Simulation summary

1. orthorhombic europic fluoride: r2SCAN0 volume 12.6 Å³/atom; vs experiment: volume 12.74 Å³/atom (diffraction)
2. C15 Pt2Ce: HSE06+D3 volume 18.6 Å³/atom
3. wurtz-stannite GaCd2AgS4: SCAN volume 23.3 Å³/atom; vs experiment: volume 23.30 Å³/atom (293 K, diffraction)
4. Heusler GaVMn2: LAK volume 14.9 Å³/atom; vs experiment: volume 14.15 Å³/atom (diffraction)
5. Ga3Sc5 (space group P6_3/mcm): HSE volume 21.2 Å³/atom
6. iridium(IV) selenide (IrSe2) (space group Pnma): GGA-PBE volume 20.2 Å³/atom; vs experiment: volume 19.35 Å³/atom (diffraction)
7. rutile germanium(IV) oxide (space group P4_2/mnm): revPBE+D3 volume 9.6 Å³/atom; vs experiment: volume 9.21 Å³/atom (diffraction)
8. MoAg2I4O14 (space group C2/c): rev-vdW-DF2 volume 14.5 Å³/atom; vs experiment: volume 14.80 Å³/atom (293 K, diffraction)
9. lead tetraborate (PbB4O7) (space group Pmn2_1): r2SCAN+D3 volume 8.5 Å³/atom; vs experiment: volume 8.58 Å³/atom (293 K, diffraction)
10. IrGe (space group Pnma): RPBE volume 16.3 Å³/atom; vs experiment: volume 15.37 Å³/atom (diffraction)
11. hexagonal P4O10 (space group R3c): MACE-MPA-0 (a learned potential that was trained on PBE), at its own relaxed structure and not DFT's volume 18.1 Å³/atom; vs experiment: volume 14.48 Å³/atom (diffraction)
12. half-Heusler NiTiSb: r²SCAN volume 17.3 Å³/atom; vs experiment: volume 16.87 Å³/atom (diffraction)
13. trinickel diborate kotoite: PBE0 volume 9.1 Å³/atom; vs experiment: volume 9.07 Å³/atom (diffraction)
14. thallium selenide iodide (Tl6SeI4) (space group P4/mnc): BEEF-vdW volume 44.2 Å³/atom; vs experiment: volume 37.04 Å³/atom (diffraction)
15. CrSi (space group P213): BLYP volume 12.7 Å³/atom; vs experiment: volume 12.33 Å³/atom (diffraction)
16. TmZn (space group Pm-3m): RPBE volume 22.7 Å³/atom; vs experiment: volume 21.70 Å³/atom (diffraction)
17. ZrCuCsS3 (space group Cmcm): B3LYP volume 25.6 Å³/atom
18. C49 zirconium disilicide: r2SCAN+D4 volume 16.6 Å³/atom; vs experiment: volume 16.71 Å³/atom (diffraction)
19. Al20V2La (space group Fd-3m): AM05 volume 16.5 Å³/atom; vs experiment: volume 16.99 Å³/atom (293 K, diffraction)
20. GaHfPd2 (space group Fm-3m): HSEsol volume 15.8 Å³/atom
21. CoLuC2 (space group Amm2): PBE0 volume 11.3 Å³/atom
22. VLaI5O16 (space group P2_1/c): LAK volume 16.0 Å³/atom; vs experiment: volume 15.52 Å³/atom (293 K, diffraction)
23. NaGe3P3 (space group Pmc2_1): r²SCAN volume 22.8 Å³/atom; vs experiment: volume 22.51 Å³/atom (93 K, diffraction)
24. TlSe-type thallium indium telluride: PBE0 volume 34.0 Å³/atom; vs experiment: volume 32.28 Å³/atom (diffraction)
25. rock-salt caesium hydride: r2SCAN+rVV10 volume 31.0 Å³/atom; vs experiment: volume 32.40 Å³/atom (diffraction)
26. thenardite-type cadmium orthosilicate: r2SCAN, at 300 K with vibrations volume 12.7 Å³/atom
27. A15 AuZr3 (space group Pm-3n): MACE-MPA-0 (a learned potential that was trained on PBE), at its own relaxed structure and not DFT's volume 20.6 Å³/atom; vs experiment: volume 20.64 Å³/atom (diffraction)
28. Pb2Nb2O15Se4 (space group C2/c): MS2 volume 15.7 Å³/atom; vs experiment: volume 15.45 Å³/atom (293 K, diffraction)
29. dipotassium disilicate (K2Si2O5) (space group Cc): BLYP (remark: it relaxed far from the starting structure) volume 16.5 Å³/atom; vs experiment: volume 15.15 Å³/atom (150 K, diffraction)
30. MnCoNiLi3O6 (space group C2): r2SCAN0 volume 8.2 Å³/atom
31. ZnHo2BaO5 (space group Pnma): BLYP volume 14.5 Å³/atom; vs experiment: volume 13.87 Å³/atom (diffraction)
32. cervantite (antimony dioxide): r2SCAN+D4 volume 12.9 Å³/atom; vs experiment: volume 12.83 Å³/atom (diffraction)